GGA-PBE predicts that Ca5Ni17Ge8 (Amm2) has a maximum atom-resolved spin moment of 0.000 μB. LAK gives Sc3Al2InN6 (P-1) (P-1 order with 36% unlike pairs) (remark: doubtful: it includes the strain energy of another functional's geometry) an E_f of -1.36 eV/atom. PBE+U predicts that NaFeTaO4 (P4322) has a magnetic moment per atom of 0.00 μB/atom. PW91 predicts that Al7N2P3As2 (Imm2) has an effective mass of electrons of 0.19 m_e. GGA-PBE gives fcc In a cell volume per atom of 27.6 Å³ per atom. In the lab, In (I4/mmm) shows a volume of 26.14 Å³/atom (diffraction). GGA-PBEsol predicts that Fe2Ni (Fd-3m) has a magnetic moment per atom of 1.54 μB/atom. PBE+D3(BJ) predicts that GaAlO3 (Cm) has an effective mass of electrons of 0.32 m_e. GGA-PBEsol gives Co (I4/mmm) a magnetic moment per atom of 1.74 μB/atom. Measurements on Co (P63/mmc) find a saturation moment per atom of 1.72 μB (bulk). r2SCAN+rVV10 gives a two-dimensional crystal of TlI an electron affinity χ of 2.26 eV. WC predicts that LiAs (P4/mmm) has an average DOS within approximately ±0.2 eV of the Fermi level of 0.253 states/eV per atom and an average electron speed at the Fermi level of 13.33 10⁵ m/s. r2SCAN+rVV10 predicts that SnMoS2Se2 (P3m1) (-0.75% biaxial strain in the (0001) plane) has an a of 3.421 Å, a c of 25.28 Å, a ρ of 5.660 g/cm³, an average nearest-neighbor distance of 2.552 Å, a minimum first-shell distance around S of 2.460 Å and a first-shell S bond distance (max.) of 2.560 Å. GGA-PBEsol predicts that Nb2PbS (Imm2) has a cell volume per atom of 18.9 Å³ per atom. GGA-PBEsol predicts that a two-dimensional crystal of TaWSe4 (+1% uniaxial strain in its plane, at right angles to a shortest lattice vector) has an average DOS within approximately ±0.2 eV of the Fermi level of 0.534 states/eV per atom. PET-OMat-S (machine-learned potential) gives hexagonal CrSi2 a c44 of 134.7 GPa, a Poisson's ratio (Hill) of 0.218, an isotropic aggregate V_P of 8.695 km/s, a transverse elastic wave velocity in the polycrystal of 5.222 km/s and a θ_D^el of 753.8 K. Experiment gives it a C44 of 149.1 GPa (single crystal), a Poisson's ratio of 0.18 and a Debye temperature of 793 K (single crystal, from elastic constants, from the single-crystal elastic constants of Nakamura). GGA-PBE gives KScTi2O6 (Amm2) a m_h* (harmonic average over directions) of 1.729 m_e. WC predicts that TaSiGeC (R3m) has a computed bandgap energy of 0.00 eV. r²SCAN gives AlB2-type TiB2 (P6/mmm) a DOS at E_F of 0.136 states/eV per atom, an isotropic shear modulus μ (Hill approximation) of 268.7 GPa, a Young's modulus (Voigt–Reuss–Hill average) of 599.9 GPa, a c11 of 679.4 GPa, a c12 of 67.00 GPa and a c13 of 101.6 GPa. In the lab, TiB2 (P6/mmm) shows a shear modulus of 263 GPa (isotropic average), a Young's modulus of 529 GPa (ceramic), a C11 of 671 GPa (hexagonal), a C12 of 48.98 GPa (single crystal, 300 K) and a C13 of 99 GPa (hexagonal). MACE-MPA-0 (machine-learned potential) gives CoPd2Ni3 (C2) (-2% uniaxial strain along [001]) a strain energy E_s of 2.560 meV per atom and a tension-positive uniaxial stress of -2.519 GPa. rSCAN predicts that MgO (Fm-3m) (-1.5% uniaxial strain along [111]) has a m_h* (harmonic average over directions) of 0.879 m_e. GGA-PBEsol predicts that In6P5As (C222) (+2.4% biaxial strain in the (001) plane) has a strain energy E_s of 7.558 meV per atom and a mean in-plane stress (negative in compression) of 1.915 GPa. PBE+D3(BJ) gives ZnGeN2 (P3m1) a cell volume per atom of 11.7 Å³ per atom. Experiment gives ZnGeN2 (Pna21) a volume of 11.40 Å³/atom (diffraction). LDA gives TiCu (P-6m2) a frequency of the lowest Γ-point optical mode (negative values denote imaginary frequencies) of 125.8 1/cm. GGA-PBE gives LaLuO3 (P3m1) a static dielectric constant ε_0 of 23.6. Measurements on LaLuO3 (perovskite, Pnma) find a static permittivity of 22 (single crystal). GGA-PBEsol predicts that TiV2NbO8 (Immm) (+2.25% shear strain between [100] and [001]) has an average nearest-neighbor distance of 1.944 Å, a minimum first-shell distance around Ti of 1.948 Å and a first-shell Ti bond distance (max.) of 1.968 Å.